Formula  Space group  System  measured  Functional  Remark  Result
Sc3Pd2Zn3Si  P-62m  -  -  GGA-PBEsol  -  energy of formation -0.7 eV per atom
VMoSi2  Pmm2  -  -  PET-OMAD-S (machine-learned potential)  -  energy of formation -0.3 eV per atom
BaZnAgSnGe  Imm2  -  -  HSE  -  volume 25 Å³ per atom
CdPb2S3  Immm  +1.6% biaxial strain in the (001) plane, other dimensions held  -  WC  -  energy relative to the unstrained cell 5.746 meV/atom; mean in-plane stress, positive in tension 2.287 GPa
cubic BAs  F-43m  at 3 GPa  BAs (cubic (zinc blende), F-43m) at ambient pressure: band gap 1.82 eV (single crystal, 300 K, UV-visible absorption)  DSH  -  calculated band gap 1.9 eV
MgCdZn2O4  I-4m2  +2% biaxial strain in the (001) plane  -  M06-2X  -  calculated band gap 5.8 eV
ditantalum silicide  P-3m1  -3% biaxial strain in the (10-10) plane, other dimensions held  unstrained Ta2Si (I4/mcm): band gap 0 eV (metallic, no gap)  HSE  -  calculated band gap 0.0 eV
ZnZrRh  P4/nmm  -  -  MACE-MPA-0 (machine-learned potential)  -  volume 17 Å³ per atom
Hf3NbC2N2  P4mm  -  -  MACE-MPA-0 (machine-learned potential)  -  lowest optical phonon at the zone centre (negative if imaginary) 86.69 cm⁻¹
GdCo3B2  P6/mmm  -  -  LDA+U  -  density of states within about 0.4 eV of the Fermi level 0.606 states/eV per atom; spin polarisation near the Fermi level 4.25 %; largest spin moment on one atom 6.918 μB
InGaB2N4  I-42m  +1.6% biaxial strain in the (110) plane  -  GGA-PBEsol  without LO-TO splitting  top optical phonon 879 cm⁻¹
wolframite-type magnesium tungstate  -  -  band gap 4.06 eV (wolframite, monoclinic)  DFT-LDA  -  calculated smallest direct gap 3.309 eV
Cu2CdGeS2Te2  Fmm2  -  -  r²SCAN  doubtful: the gap is so narrow that the bands may be inverted  mean electron mass 0.08 electron masses
CaZrSb2  R3m  -  -  HSE12  -  volume 29 Å³ per atom
Pt4Al3GaGe4  P-43m  -  -  r²SCAN+SOC  -  energy of formation -0.6 eV per atom
GaAl2P2As  P3m1  at 2 GPa  -  HSE  -  calculated smallest direct gap 2.655 eV
Rb2KInIBr3  Pm  -  -  r²SCAN  -  volume 41 Å³ per atom
ZnPbBi2  I-42d  -  -  HISS  without LO-TO splitting  top optical phonon 171 cm⁻¹
Ga4As3P  Amm2  -  -  GGA-PBEsol  -  volume 23 Å³ per atom
Zr3Au2Cd  P4/mmm  on the lattice of Zr3Au2In  -  r²SCAN  -  resistivity times mean free path, ρλ (along c) 11.33 10⁻¹⁶ Ω m²
potassium hydrosulfide  I4mm  -  -  GGA-PBEsol  -  calculated band gap 2.7 eV
YNiMnZn  R3m  -  -  SevenNet-l3i5 (machine-learned potential)  doubtful: it relaxed to a cell whose proportions differ from the given one's by over 8%  lowest optical phonon at the zone centre (negative if imaginary) 107.7 cm⁻¹
CdIn2SiAs2P2  Fmm2  -  -  GGA-PBEsol  -  volume 24 Å³ per atom
Na2BaO2  P-3m1  -  -  BEEF-vdW  -  calculated band gap 2.8 eV